{"formula": "Ba4LiSb3O12", "sg": "Im-3m, no. 229", "xc": "PBE", "computed band gap [eV]": 1.58}
{"formula": "Cs2Co3Cl8", "sg": "Cmmm", "xc": "r2SCAN+U+rVV10", "computed band gap [eV]": 2.89}
{"formula": "MgIn2Te4", "sg": "R-3m", "xc": "HSE06", "computed band gap [eV]": 0.95}
{"formula": "AuRbO2", "sg": "Cmcm, no. 63", "xc": "DD-r2SCANH with spin-orbit coupling", "computed band gap [eV]": 4.80}
{"formula": "SnBaK2Te4", "sg": "I-42m, no. 121", "xc": "HSE06", "computed band gap [eV]": 1.56}
{"formula": "NbO2Cl", "sg": "Pnma, no. 62", "xc": "HSE06", "computed band gap [eV]": 3.90}
{"formula": "Zr5Sb4", "sg": "P63/mcm, no. 193", "xc": "PBEsol", "computed band gap [eV]": 0.00}
{"formula": "TiLi2TeO6", "sg": "Pnn2, no. 34", "xc": "HSE06", "computed band gap [eV]": 4.23, "measured": "band gap 3.67 eV"}